With HSE06+D3(BJ), we obtain for C10H4Cl5NO2S [No. 2] (under uniaxial strain of -1% in the [001] direction) a lowest optical phonon at the zone centre (negative if imaginary) of 30.10 cm⁻¹. With HSE, we obtain for BaMgLa2O5 [No. 71] a calculated smallest direct gap of 4.305 eV. Calculations on ordered MgGeP1.5As0.5 [No. 5] with LDA yield a formation energy of -0.26 eV/atom. Calculations on Ti2IrGe2 [No. 127] with GGA-PBEsol yield a volume of 15.3 Å³/atom. Calculations on corundum-type Mg4Ta2O9 (biaxially strained by +1.5% in the (0001) plane, cell otherwise fixed) with MACE-MPA-0 (machine-learned potential) yield an energy relative to the unstrained cell of 5.553 meV/atom and a mean in-plane stress, positive in tension of 5.141 GPa. With HSE, we obtain for Ca2HfTiO6 [P4/mbm] a calculated band gap of 3.76 eV. With HSE, we obtain for Be2SnPbP4 [No. 82] a calculated smallest direct gap of 1.197 eV. With r²SCAN, we obtain for SrRuN3 [Cmcm] a density of states within about 0.2 eV of the Fermi level of 0.363 states/eV per atom. With PBEsol+DMFT, we obtain for VCrP8 [No. 5] (lattice parameters set to TiCrP8 values) a largest lasting moment of a d shell in the paramagnet of 0.955 μB, a largest instantaneous moment of a d shell of 2.111 μB and a mass enhancement of the quasiparticles of 1.969. With GGA-PBEsol, we obtain for CoSbS [No. 14] a volume of 16.5 Å³/atom. Experimentally, CoSbS (Pmn21) has a volume of 17.15 Å³/atom (diffraction). With r2SCAN+rVV10, we obtain for CO2 [No. 225] a volume of 7.3 Å³/atom. Measurements on CO2 (Pa-3) find a volume of 14.82 Å³/atom (150 K, diffraction). Calculations on CsHfSb [No. 129] with PBEsol+SOC yield a calculated band gap of 0.00 eV.